DFT results

* Rb3RuH6 [No. 225], at p = 3 GPa: HSE06 net moment 0.10 μB per atom
* NaHSe [P21/m], +1.5% shear strain between [001] and [010]: PBEsol hole mass (harmonic mean over directions) 0.564 m_e, energy relative to the unstrained cell 0.066 meV/atom, shear stress 0.076 GPa
* CoNi [No. 164]: TASK density of states within about 0.2 eV of the Fermi level 0.863 states/eV per atom, mean Fermi velocity 3.483 10⁵ m/s, spin polarisation near the Fermi level -72.17 %, largest spin moment on one atom 1.848 μB [observed: CoNi (alloy, Fm-3m): ordered moment = 1.8 μB (for Co, neutron diffuse scattering)]
* Ca2LiIn3Al4 [No. 115]: r2SCAN+rVV10 volume 22.9 Å³ per atom
* Sr2RuRhO6 [No. 148]: TPSS calculated band gap 0.00 eV
* gallium monosulfide [No. 194], starting prototype: NiAs: PET-OMat-S (machine-learned potential) volume 18.9 Å³ per atom
* KCa2BiO5 [No. 71]: TASK (remark: doubtful) hole mass (harmonic mean over directions) 2.182 m_e
* NbIrGa5 [No. 123], at p = 15 GPa: PBEsol density of states within about 0.2 eV of the Fermi level 0.434 states/eV per atom
* ordered CdS0.75Se0.25 [No. 6]: HSE06 density 4.914 g/cm³, mean distance to the nearest neighbour 2.562 Å
* ZrPd7 [No. 225], at p = 3 GPa: PBEsol density of states within about 0.2 eV of the Fermi level 0.825 states/eV per atom, shear modulus (Hill average) 72.80 GPa, Young's modulus (Hill average) 196.1 GPa, elastic constant C11 266.0 GPa, elastic constant C12 187.3 GPa, elastic constant C44 109.8 GPa
* 15R-zinc monosulfide [No. 160], +4.5% biaxial strain parallel to (0001): TPSS hole mass (harmonic mean over directions) 0.423 m_e [observed: unstrained ZnS (phase not stated): hole mass = 0.57 m_e (average weighted mass)]
* Cu4Ga3Sn3 [No. 156]: PBEsol (remark: doubtful) density of states within about 0.2 eV of the Fermi level 0.274 states/eV per atom
* Nb3Rh [No. 63]: PET-OMat-S (machine-learned potential) bulk modulus 189 GPa
* Hf3Pt [Pm-3n]: r2SCAN volume 19.3 Å³ per atom
* In5GaP4Sb2 [No. 8], +0.8% biaxial strain parallel to (001): PET-OMat-S (machine-learned potential) volume 28.8 Å³ per atom
* ordered SrAgP0.5Sb0.5 [No. 187]: PBEsol elastic constant C33 63.18 GPa, elastic constant C44 28.81 GPa, Poisson's ratio (Hill average) 0.252, longitudinal speed of sound in a polycrystal 4.031 km/s, transverse speed of sound in a polycrystal 2.320 km/s, elastic Debye temperature 262.0 K